Computed values

1. L11 NiCu: GGA-PBE crystal density 8.939 g/cm³, average nearest-neighbor distance ⟨dNN⟩ 2.516 Å, unit cell dimension a 2.516 Å, unit-cell edge length c 12.43 Å, average Ni-site bond length (12 nearest neighbors) 2.523 Å
2. CdMgGa4O8 [F-43m, No. 216], +2% biaxial strain in the (001) plane, other dimensions held: PBE+D3 effective mass of electrons 0.23 m_e
3. Ge15Si [Pm], at 3 GPa: GFN1-xTB (tight binding) volume per atom 23.2 Å3/atom
4. cubic double perovskite MgSr2TeO6: RPBE effective mass of electrons 0.39 m_e
5. Ca2WMoO8 [C2, No. 5], -0.5% biaxial strain in the (010) plane: GGA-PBE (remark: doubtful) hole eff. mass (directional harmonic avg.) 3.617 m_e
6. fcc molybdenum: r2SCAN+rVV10 (remark: doubtful: the cell is unstable against strain in DFT) C11 96.55 GPa, C12 338.6 GPa, C44 -27.67 GPa
7. TiNbN2 [P-6m2, No. 187], +3% uniaxial strain along [0001]: PET-OMAD-S (machine-learned potential) E(ε) − E(0) 12.44 meV per atom, uniaxial tensile stress (negative in compression) 13.62 GPa
8. Co3PdPt2 [P3m1, No. 156], on the lattice of Co3PdNi2: GGA-PBEsol (remark: doubtful) average DOS within approximately ±0.2 eV of the Fermi level 0.861 states/eV per atom
9. SiGe [I-4m2]: GGA-PBEsol ΔHf 0.23 eV/atom
10. Nb3WMo3 [R3m], +1% biaxial strain in the (0001) plane: r²SCAN average DOS within approximately ±0.2 eV of the Fermi level 0.755 states/eV per atom, E(ε) − E(0) 3.319 meV per atom, direction-averaged in-plane stress σip (positive for tension) 3.474 GPa
11. AuNiPdSn [P3m1]: LAK mean magnitude of the group velocity on the Fermi surface 4.548 10⁵ m/s
12. AlB5As6 [Amm2, No. 38]: PBE+D3(BJ) ΔHf 0.51 eV/atom
13. orthorhombic tridymite (SiO2) [C2221], -2% biaxial strain in the (001) plane: GGA-PBEsol (remark: doubtful) hole eff. mass (directional harmonic avg.) 2.401 m_e
14. RbZn2BO3Br2 [R32, No. 155]: SevenNet-0 (machine-learned potential) bulk modulus B0 27 GPa
15. Ga3P2As [Imm2, No. 44]: GGA-PBEsol calculated direct gap Eg,dir 1.298 eV
16. aluminum oxide iodide [Pmmn, No. 59]: PBE+D3(BJ) εs 11.9
17. Hf2Ti3C5 [R-3m, No. 166], +1% biaxial strain in the (0001) plane, other dimensions held: GGA-PBE average nearest-neighbor distance ⟨dNN⟩ 2.242 Å, shortest C–neighbor distance in the first coordination shell 2.218 Å, first-shell C bond distance (max.) 2.297 Å
18. PtSeTe [P3m1], at 2 GPa: PBE+D3(BJ) DOS at the Fermi level 0.356 states/eV per atom
19. α-MgH2 [P42/mnm], at 8 GPa: CHGNet 0.3.0 (machine-learned potential) volume per atom 9.1 Å3/atom [experiment: MgH2 (P42/mnm) at ambient pressure: volume 10.27 Å³/atom (diffraction)]
20. TiPt4Al [F-43m]: GGA-PBEsol average DOS within approximately ±0.2 eV of the Fermi level 0.729 states/eV per atom
21. ZnAlC [F-43m, No. 216]: GGA-PBEsol (remark: doubtful: the cell is unstable against strain in DFT) C11 159.3 GPa, C12 99.08 GPa, C44 -132.6 GPa
22. NiPS3 [C2/m], +2% uniaxial strain along [100]: PBE+D3(BJ) (remark: not the ground state) unit cell dimension a 5.878 Å, b 9.920 Å, unit-cell edge length c 6.449 Å, crystal density 3.453 g/cm³, average nearest-neighbor distance ⟨dNN⟩ 2.122 Å, shortest S–neighbor distance in the first coordination shell 2.048 Å [experiment: NiPS3 (monoclinic layered, C2/m): a = 5.816, b = 10.074, c = 6.621 Å (single crystal, 293 K, single-crystal XRD, on the paper's own axes)]
23. Pb2RuZrO6 [I4/m, No. 87]: GGA-PBE average DOS within approximately ±0.2 eV of the Fermi level 0.283 states/eV per atom, spin polarization near the Fermi level -94.27 %, largest atomic spin magnetic moment 1.220 μB
24. Pb2MgMoO6 [I4/m, No. 87]: HSE06@PBE calculated direct gap Eg,dir 3.627 eV